{"formula": "CoNiSi4", "sg": "R-3m", "case": "(11-20) surface, 7.5 Å film", "xc": "DFT (PBEsol)", "work function [eV]": 5.04}
{"formula": "HfS2SeSnTe", "case": "two-dimensional crystal", "xc": "HSE03", "remark": "doubtful", "work function [eV]": 5.29}
{"formula": "Br4CoNi", "sg": "#12", "case": "two-dimensional crystal, 2 layers thick", "xc": "rev-vdW-DF2", "work function [eV]": 6.02}
{"formula": "SnTe4Zr", "case": "neutral vacancy on the Sn sublattice in a sheet, cell size N_atoms = 36", "xc": "DFT (PBE)", "remark": "doubtful", "work function [eV]": 5.09}
{"formula": "Fe3Pd", "sg": "#65", "case": "(0 1 0) surface plane, 8.4-Å-thick slab", "xc": "DFT (PBE)", "work function [eV]": 4.66}
{"formula": "Al6NbTa", "sg": "#12", "case": "(0 1 0) surface plane, 7.7-Å-thick slab", "xc": "DFT (PBE)", "work function [eV]": 4.34}
{"formula": "HfN3WZr", "sg": "#44", "case": "(0 1 0) surface plane, 4.5-Å-thick slab", "xc": "DFT (PBE)", "work function [eV]": 2.83}
{"formula": "CSi4", "sg": "#12", "case": "(1 1 0) surface plane, 4.8-Å-thick slab", "xc": "DFT-LDA", "work function [eV]": 4.76}
{"formula": "CrB-type CaSi", "sg": "#63", "case": "(0 0 1) surface plane, 5.8-Å-thick slab", "xc": "DFT-LDA", "work function [eV]": 3.68}
{"formula": "BiMn", "case": "film with its surfaces parallel to the (10-10) planes, ~11 Å thick", "xc": "DFT (PBEsol)", "work function [eV]": 4.31}
{"formula": "MoReS4", "case": "two-dimensional crystal", "xc": "DFT (PBEsol)", "work function [eV]": 4.49}
{"formula": "hcp In", "sg": "P63/mmc", "case": "(0001) surface, 10.5 Å film", "measured": "In (I4/mmm): work function = 4.12 eV", "xc": "r2SCAN meta-GGA", "work function [eV]": 3.80}
{"formula": "NiSn2Zn", "sg": "#164", "case": "(10-10) surface plane, 14.4-Å-thick slab", "xc": "DFT-LDA", "work function [eV]": 4.54}
{"formula": "β1-NiZn", "case": "(1 1 0) surface plane, 11.5-Å-thick slab", "xc": "DFT-LDA", "work function [eV]": 4.78}
{"formula": "L11 AgPt", "case": "(10-10) surface plane, 4.9-Å-thick slab", "xc": "DFT (PBE)", "work function [eV]": 5.16}
{"formula": "fcc Li", "case": "(1 1 0) surface plane, 6.1-Å-thick slab", "measured": "Li (phase not stated): work function = 2.9 eV (polycrystal, flagged as not well substantiated, field emission)", "xc": "DFT-LDA", "work function [eV]": 3.15}